DFT (PBEsol) run on low-cristobalite AlPO4 (C2221) finished: mean atomic volume = 15.2 Å³/atom [experiment: AlPO4 (P3121): volume = 12.89 Å³/atom (diffraction)]
hybrid DFT (HSE06) run on Co₃PtPd₂, thin (100)-oriented layer, approximately 11 Å thick, indexed in the ordered unit cell, with Ni on the outermost Pd sites finished: calculated band gap = 0.00 eV
DFT (PBEsol) run on ZnSeF(100) surface (No. 5), d_slab = 13.6 Å finished: calculated band gap = 0.98 eV
DFT (PBEsol) run on V3S4 (P63/m), Cl substituting for S (4-fold site), 6.25% Cl finished: density of states within about 0.4 eV of the Fermi energy = 0.537 states/eV per atom
PBEsol+DMFT run on Mg₂TiAu₃(110) surface (No. 123), d_slab = 8.9 Å finished: largest paramagnetic-state d-shell local moment at long times = 1.007 μB, largest instantaneous d-shell magnetic moment = 1.901 μB, mass enhancement m*/m = 1.626
r2SCAN+D3(BJ) run on Mo₄S₅Se₂Te (No. 6) finished: calculated band gap = 0.96 eV
DFT (r2SCAN) run on Ba₂CuO₃ (No. 71), substitutional Be impurity at the Cu site, on 1 of 5 sublattice sites (remark: doubtful: a missing or small moment may come from starting with too little spin, or none) finished: substitution energy E_sub = -2.93 eV
DFT (r2SCAN) run on Hf₄Bi₅Sb₃ (No. 42) finished: average nearest-neighbor distance around Bi (CN = 5) = 3.095 angstrom